Calculated properties

crystal, space group, case, functional, result, measured
Bi₂O₄Se₂, No. 4, -, r2SCAN+rVV10, calculated minimum direct energy gap 1.41 eV, -
GeO₅Ti₂, No. 14, -, r2SCAN+U+rVV10, calculated minimum direct energy gap 1.69 eV, -
B2 BrRb, -, NM calculation, r2SCAN, calculated minimum direct energy gap 4.97 eV, BrRb (Fm-3m): band gap 7.2 eV
AlAs₂MnO₈, No. 5, -, HSE06, calculated minimum direct energy gap 3.70 eV; density ρ 3.20 g/cm3; energy relative to competing phases 52 meV/atom, -
InO₃Ti, No. 36, -, r2SCAN+U, calculated minimum direct energy gap 2.43 eV, -
beta-As₂Mg₃, -, -, HSE06, calculated minimum direct energy gap 1.77 eV, "As2Mg3 (cubic, Ia-3): band gap 2.6 eV"
GaAlI4, I41/a, -, HSE06, calculated minimum direct energy gap 3.62 eV; density ρ 3.15 g/cm3; energy relative to competing phases 50 meV/atom, -
Tl4SiO4, P213, -, HSE06, calculated minimum direct energy gap 3.32 eV; calculated band gap with SOC 3.15 eV, -
O₅PdTe₂, No. 15, -, HSE06+D3, calculated minimum direct energy gap 2.66 eV; density ρ 6.43 g/cm3; energy relative to competing phases 60 meV/atom, -
AgCuF₁₂K₄Si, No. 71, -, r2SCAN+U+rVV10, calculated minimum direct energy gap 1.94 eV, -
Fe₃InO₆, No. 7, -, HSE06, calculated minimum direct energy gap 3.49 eV; calculated band gap with SOC 3.46 eV; density ρ 5.88 g/cm3; energy relative to competing phases 35 meV/atom, -
As₅CdCuSi₃, No. 1, -, r2SCAN+rVV10, calculated minimum direct energy gap 0.95 eV, -
CaF₇Li₅, No. 63, -, HSE06, calculated minimum direct energy gap 9.32 eV, -
BiCaCl₂O₄P, No. 2, -, HSE06, calculated minimum direct energy gap 5.64 eV, -
Cu₂O₆SeSi, No. 14, -, r2SCAN+rVV10, calculated minimum direct energy gap 1.58 eV, -
Co₂MgO₃, No. 139, -, r2SCAN+U, calculated minimum direct energy gap 3.03 eV, -
CuFeO₅V, No. 62, -, HSE06, calculated minimum direct energy gap 3.20 eV, -
CaO₃Sn, No. 161, -, r2SCAN, calculated minimum direct energy gap 3.26 eV, -
Al₂GeSiTe₆, No. 1, -, r2SCAN+rVV10, calculated minimum direct energy gap 1.81 eV, -
CsTl2Fe3O6, P21, -, HSE06, calculated minimum direct energy gap 3.32 eV, -
BaCl2, P63/mmc, -, r2SCAN+rVV10, calculated minimum direct energy gap 4.22 eV, -
CMg₂N₄Ti, No. 6, NM calculation, r2SCAN+rVV10, calculated minimum direct energy gap 1.47 eV, -
P₄ScY₃, No. 160, -, HSE06, calculated minimum direct energy gap 0.64 eV, -
Al₃O₆Sb, No. 36, -, r2SCAN, calculated minimum direct energy gap 3.72 eV, -
FeLiSe₂, No. 132, -, HSE06, calculated minimum direct energy gap 1.61 eV, -
Be₆C₂MgN₂, No. 139, -, HSE06, calculated minimum direct energy gap 2.95 eV, -
O₄Ra₂Si, No. 198, -, HSE06, calculated minimum direct energy gap 4.82 eV, -
B₂CoO₆Y, No. 2, -, r2SCAN+U, calculated minimum direct energy gap 1.62 eV, -
BeN₂Sn₂, No. 4, -, r2SCAN+rVV10, calculated minimum direct energy gap 0.48 eV, -
Mn₃MoN₄, No. 121, -, HSE06, calculated minimum direct energy gap 1.71 eV, -
Cs₂NaO₆Os, No. 1, -, HSE06, calculated minimum direct energy gap 2.89 eV, -
NPSe, No. 36, NM calculation, r2SCAN+rVV10, calculated minimum direct energy gap 2.38 eV, -